Compound & Symmetry & Case & Method & Remark & Result & experimental value \\
\hline
cubic Hf3N4 & I-43d & - & MGGAC & - & computed widest gap in the density of states around E$_F$ 1.572 eV; computed electronic gap between occupied and empty levels 1.572 eV & band gap 1.8 eV (cubic Th3P4 type, nearly direct; spectroscopy combined with theory, soft X-ray spectroscopy) \\
SnGe$_2$Si$_{13}$ & P-42m & - & DFT (r2SCAN) & - & computed widest gap in the density of states around E$_F$ 0.513 eV; computed electronic gap between occupied and empty levels 0.513 eV & - \\
SiO2 & Pmma & - & GW (G₀W₀@r2SCAN) & - & computed widest gap in the density of states around E$_F$ 8.697 eV; computed electronic gap between occupied and empty levels 8.697 eV & SiO2 (quartz, P3121): band gap 9.0 eV (approximate) \\
Zn$_3$Mo$_2$O$_9$ & P2$_1$/m & Re-on-Zn substitution (Re$_{Zn}$) (site 3 of 3), site fraction 1/6 & PBE0 & - & computed widest gap in the density of states around E$_F$ 2.488 eV; computed electronic gap between occupied and empty levels 2.077 eV; M$_{tot}$ per cell 1 Bohr magnetons; maximum site-projected spin moment 0.605 Bohr magnetons & - \\
Cd$_2$Zn$_2$SeTe$_3$ & C2 & S-on-Te substitution (S$_{Te}$) (site 1 of 2), site fraction 1/12 & DFT (r2SCAN) & - & computed widest gap in the density of states around E$_F$ 1.239 eV; computed electronic gap between occupied and empty levels 1.239 eV & - \\
AgH$_3$NBr & P2$_1$/m & Hg-on-Ag substitution (Hg$_{Ag}$), site fraction 1/8 & MGGAC & - & computed widest gap in the density of states around E$_F$ 1.464 eV; computed electronic gap between occupied and empty levels 0.412 eV & - \\
wolframite-type scandium orthotantalate & P2/c & Al-on-Ta substitution (Al$_{Ta}$), site fraction 1/4 & hybrid DFT (HSE06) & - & computed widest gap in the density of states around E$_F$ 3.199 eV; computed electronic gap between occupied and empty levels 1.996 eV; M$_{tot}$ per cell 2 Bohr magnetons; maximum site-projected spin moment 0.804 Bohr magnetons & - \\
SrCuSF & P4/nmm & - & DFT (PBEsol) & - & computed widest gap in the density of states around E$_F$ 1.625 eV; computed electronic gap between occupied and empty levels 1.625 eV & band gap 3.1 eV \\
NaAuI$_4$O$_{12}$ & P1 & - & HISS & - & computed widest gap in the density of states around E$_F$ 4.390 eV; computed electronic gap between occupied and empty levels 4.390 eV & band gap 2.6 eV \\
K2SnSe3 & P-1 & neutral K vacancy (6-fold site), 36-atom cell & DD-r2SCANH & - & computed widest gap in the density of states around E$_F$ 2.303 eV; computed electronic gap between occupied and empty levels 2.303 eV; M$_{tot}$ per cell 1 Bohr magnetons; maximum site-projected spin moment 0.285 Bohr magnetons & - \\
Bi$_4$Sb$_2$Se$_4$Te$_5$ & P1 & - & HSE06+D3(BJ) & - & computed widest gap in the density of states around E$_F$ 0.492 eV; computed electronic gap between occupied and empty levels 0.492 eV & - \\
Li$_2$TlAlSe$_4$ & I-4 & neutral Tl vacancy defect (Vac$_{Tl}$), 40-atom supercell & DFT (PBEsol) & - & computed widest gap in the density of states around E$_F$ 0.900 eV; computed electronic gap between occupied and empty levels 0.410 eV & - \\
Ba2MgUO6 & Fm-3m & Pb substituting for Mg, 1 in 4 & DSH & doubtful & computed widest gap in the density of states around E$_F$ 3.283 eV & - \\
Cs3PoSe & P-6 & Sb substituting for Po (site 2 of 2), 1 in 6 & hybrid DFT (HSE06) & doubtful & computed widest gap in the density of states around E$_F$ 0.984 eV & - \\
Li$_5$C$_9$PO$_{10}$ & Cm & pair arrangement: intermediate & hybrid DFT (HSE06) & - & computed widest gap in the density of states around E$_F$ 3.091 eV; computed electronic gap between occupied and empty levels 3.091 eV; pair interaction energy (negative = attractive) -1.419 eV & - \\
CaSn$_2$O$_4$ & Imma & As-on-Sn substitution (As$_{Sn}$) (2-fold site), dopant: As, 25% & hybrid DFT (HSE06) & - & computed widest gap in the density of states around E$_F$ 1.669 eV; computed electronic gap between occupied and empty levels 1.669 eV; M$_{tot}$ per cell 1 Bohr magnetons; maximum site-projected spin moment 0.198 Bohr magnetons & - \\
lanthanum diselenide & C2/m & S-on-Se substitution (S$_{Se}$) (next to 4 La and 1 Se), site fraction 1/16 & r2SCAN+D3(BJ)-ATM & - & computed widest gap in the density of states around E$_F$ 1.552 eV; computed electronic gap between occupied and empty levels 1.552 eV & LaSe2 (P21/c): band gap 1.06 eV (film, optical transmission) \\
SnGe2SiSe8 & P-4 & neutral Sn-on-Si antisite, 48-atom cell & DFT (r2SCAN) & - & computed widest gap in the density of states around E$_F$ 1.997 eV; computed electronic gap between occupied and empty levels 1.997 eV & - \\
WTe2 & - & sheet & hybrid DFT (HSE06) & - & computed widest gap in the density of states around E$_F$ 1.530 eV; computed electronic gap between occupied and empty levels 1.530 eV & - \\
LiZnPO4 & I-4 & - & RS-DDH & - & computed widest gap in the density of states around E$_F$ 8.076 eV; computed electronic gap between occupied and empty levels 8.076 eV & - \\
InAl$_2$N$_3$ & R3 & - & hybrid DFT (HSE06) & - & computed widest gap in the density of states around E$_F$ 3.201 eV; computed electronic gap between occupied and empty levels 3.201 eV & - \\
MgCd$_3$Te$_4$ & Amm2 & - & DFT (PBEsol) & - & computed widest gap in the density of states around E$_F$ 0.981 eV; computed electronic gap between occupied and empty levels 0.981 eV & - \\
AlGeP & P3m1 & - & DD-r2SCANH & - & computed widest gap in the density of states around E$_F$ 1.361 eV; computed electronic gap between occupied and empty levels 1.361 eV & - \\
delafossite ScCuO2 & R-3m & In substituting for Sc, 25% In & hybrid DFT (HSE06) & - & computed widest gap in the density of states around E$_F$ 3.215 eV; computed electronic gap between occupied and empty levels 3.215 eV & undoped ScCuO2 (3-layer polytype, R-3m): optical gap 3.88 eV (powder, UV-vis absorption spectra) \\
germanium(IV) nitride & I4$_1$/amd & Nb-on-Ge substitution (Nb$_{Ge}$) (4-fold site), site fraction 1/12 & DFT (r2SCAN) & doubtful: the moment doesn't fit the electron count, so bands are partly filled on this k-mesh & computed widest gap in the density of states around E$_F$ 2.141 eV; computed electronic gap between occupied and empty levels 0.000 eV & - \\
Cu$_2$ZrS$_3$ & - & neutral S vacancy defect (Vac$_{S}$) (next to 2 Cu and 2 Zr) in a sheet, 36-atom supercell & hybrid DFT (HSE06) & - & computed widest gap in the density of states around E$_F$ 1.411 eV; computed electronic gap between occupied and empty levels 1.411 eV & - \\
Rb$_2$ScAgF$_6$ & I4/mmm & Cl-on-F substitution (Cl$_{F}$), site fraction 1/18 & HSE12s & - & computed widest gap in the density of states around E$_F$ 5.013 eV; computed electronic gap between occupied and empty levels 5.013 eV & - \\
YScIn$_2$N$_4$ & P2$_1$/m & neutral antisite Sc on the Y sublattice (Sc$_{Y}$), 32-atom supercell & r2SCAN0 & - & computed widest gap in the density of states around E$_F$ 3.208 eV; computed electronic gap between occupied and empty levels 3.208 eV & - \\
AsS2 & P21 & Ge substituting for S (site 1 of 8), 1 in 16 & HSE06+D3 & - & computed widest gap in the density of states around E$_F$ 1.426 eV; computed electronic gap between occupied and empty levels 1.426 eV & - \\
ZnGa$_2$SnO$_6$ & P-3m1 & neutral antisite Sn on the Zn sublattice (Sn$_{Zn}$), 40-atom supercell & hybrid DFT (HSE06) & - & computed widest gap in the density of states around E$_F$ 2.153 eV; computed electronic gap between occupied and empty levels 0.000 eV & - \\
Ba$_3$FeO$_4$ & R-3c & neutral O vacancy defect (Vac$_{O}$) (next to 1 Fe), 32-atom supercell & MGGAC & - & computed widest gap in the density of states around E$_F$ 0.718 eV; computed electronic gap between occupied and empty levels 0.492 eV & - \\
Ra$_2$ScCuO$_4$ & P4/mmm & - & DFT (PBEsol) & - & computed widest gap in the density of states around E$_F$ 2.225 eV; computed electronic gap between occupied and empty levels 2.225 eV & - \\